First-principles data

Calculations on Ni2Pd3Co in C2/m (-1.5% uniaxial strain along [001]) with GGA-PBEsol yield a net magnetic moment of 0.72 μB per atom.

Calculations on Sn2Si4CGe5 in Cm (at 4 GPa) with r²SCAN yield a density of states within about 0.4 eV of the Fermi level of 0.099 states/eV per atom.

With GGA-PBEsol, we obtain for zinc pyroarsenate (Zn2As2O7) in C2/m (+2% biaxial strain in the (010) plane, other dimensions held) a computed smallest direct gap of 1.995 eV.

Calculations on Ti3ZrSi4 in P21/m (+2.25% uniaxial strain along [010]) with PET-MAD-S 1.6 (machine-learned potential) yield an energy relative to the unstrained cell of 4.646 meV/atom and a uniaxial stress, positive in tension of 4.072 GPa.

With WC, we obtain for GaIn3S4 in Cmmm a density of states within about 0.2 eV of the Fermi level of 0.344 states/eV per atom.

With PBE+D2, we obtain for CuAgN in P-6m2 (remark: doubtful: it includes the strain energy of another functional's geometry) a formation energy of 0.55 eV per atom.

Calculations on NbHf2TaC4 in Pmmm with r²SCAN yield a density of states within about 0.2 eV of the Fermi level of 0.388 states/eV per atom.

With r²SCAN, we obtain for Ta3Re7 in P3m1 a volume of 15.8 Å³ per atom.

Calculations on a two-dimensional crystal of SnPbO2 (+1% uniaxial strain in its plane, at right angles to a shortest lattice vector) with HSE yield an ionization potential of 5.17 eV.

With PET-OMat-S (machine-learned potential), we obtain for SnLa2 in P63/mmc a bulk modulus of 46 GPa.

With GGA-PBE, we obtain for Cu3NiPt2 in P-3m1 (+1% biaxial strain in the (0001) plane) a computed band gap of 0.00 eV.

As measured, unstrained ZrSe2 (1T, P-3m1) has a band gap of 1.2 eV. Calculations on ZrSe2 in P-3m1 (-1.5% uniaxial strain along [11-20]) with HSE (remark: doubtful: the step to a band edge, which was taken from another method's bands, may not hold here) yield a computed band gap of 0.53 eV.

With r²SCAN, we obtain for a two-dimensional crystal of gallium monosulfide (GaS) an ionization potential of 6.50 eV.

Calculations on NbTaAg2O6 in R3 with GGA-PBE yield a computed band gap of 1.64 eV.

Calculations on scandium orthotantalate (ScTaO4) in P21/c (-3.6% biaxial strain in the (001) plane, other dimensions held) with GGA-PBE (remark: doubtful) yield a hole mass (harmonic mean over directions) of 1.436 m_e and an energy relative to the unstrained cell of 43.46 meV/atom.

With WC, we obtain for Al5GaP3As3 in P3m1 (at 2 GPa) a computed band gap of 1.19 eV.